Crystal & Space group & System & measured & Theory & Average volume per atom [Å³/atom] \\
\hline
NaSnSb & P63mc & - & - & DFT (PBEsol) & 30.9 \\
Mo2V7 & C2/m, monoclinic & ε_biax = +0.75% in the (100) plane & - & DFT (r2SCAN) & 13.9 \\
cobalt digermanide & I4/mcm, tetragonal & - & - & DFT (PBEsol) & 13.5 \\
orthorhombic CsPbBr3 & Pnma & - & volume 39.83 Å³/atom (diffraction) & DFT (PBEsol) & 36.7 \\
Zn2Ag2Sr3P4 & P-3m1, trigonal & - & - & DFT (PBEsol) & 21.6 \\
fluorite-type platinum dialuminide & Fm-3m, cubic & -1% axial strain in the [111] direction & unstrained PtAl2 (Fm-3m): volume 17.20 Å³/atom (diffraction) & DFT (LDA) & 16.9 \\
HfNa2BaSe4 & I-42m, tetragonal & - & - & DFT (PBEsol) & 29.2 \\
MoWTa6 & I4/mmm, tetragonal & - & - & DFT (r2SCAN) & 17.4 \\